Formula & Symmetry & System & Functional & Remark & Result & experiment \\
\hline
magnesium zirconium molybdenum nitride (MgZr2MoN4) & I-4m2, #119 & - & GGA-PBEsol & - & cell volume per atom 10.8 A^3/atom & - \\
scandium zirconium carbide (Sc3Zr6C8) & P3m1, #156 & - & r²SCAN & the magnetic order is undecided & site magnetic moment (max.) 0.10 Bohr magnetons; J_s 0.04 T; absolute DOS spin polarization at E_F 23 % & - \\
sodium barium mercury telluride (Na2BaHgTe2) & P-3m1, #164 & - & r2SCAN+rVV10 & - & compression modulus 27 GPa & - \\
cadmium indium tin oxide (Cd5In2Sn5O18) & P21/m, #11 & - & r²SCAN & - & ΔH_f -1.65 eV atom⁻¹ & - \\
copper tungsten oxide (Cu3WO6) & Pa-3, #205 & - & HSE & - & cell volume per atom 11.8 A^3/atom & volume = 11.75 Å³/atom (diffraction) \\
Zr36Au17C18P & P-6m2 & - & r²SCAN & - & calculated band gap E_g 0.00 eV & - \\
calcium nickel antimonide (CaNi4Sb2) & I4/mcm, #140 & - & r²SCAN & - & ΔH_f -0.38 eV atom⁻¹ & - \\
La3NiGeS7 & P1, #1 & - & r²SCAN & - & site magnetic moment (max.) 1.02 Bohr magnetons; J_s 0.00 T; ferromagnetic stabilization energy relative to the lowest competing magnetic order -5 meV per magnetic atom & - \\
thallium rhodium oxide (TlRh3O6) & Cmcm, #63 & - & r²SCAN & - & cell volume per atom 15.4 A^3/atom & - \\
Ti11H4 & R-3m & no spin & r²SCAN & - & crystallographic density D_x 4.41 g/cm3; E_coh 4.24 eV atom⁻¹; density of states at the Fermi energy 0.657 per eV per atom & - \\
Ta2NiOs2Rh intermetallic & Pmma, #51 & (013) face, spin-unpolarized & GGA-PBEsol & - & γ_surf 2.86 J m⁻² & - \\
iron hafnium nitride (FeHfN2) & P3m1, #156 & - & r²SCAN & - & compression modulus 212 GPa & - \\
Na3Mg4CdOF11 & Pm, #6 & - & r2SCAN+rVV10 & - & magnetization M 0.00 Bohr magnetons per atom & - \\
Ti4Ru3Pt intermetallic & Pmmm, #47 & - & r²SCAN & - & ΔH_f -0.81 eV atom⁻¹ & - \\
zirconium iridium oxide (Zr24IrO47) & P1, #1 & - & r²SCAN & - & compression modulus 189 GPa & - \\
La4Ni17Ru3 intermetallic & P-62m, #189 & - & r²SCAN & - & cell volume per atom 14.6 A^3/atom & - \\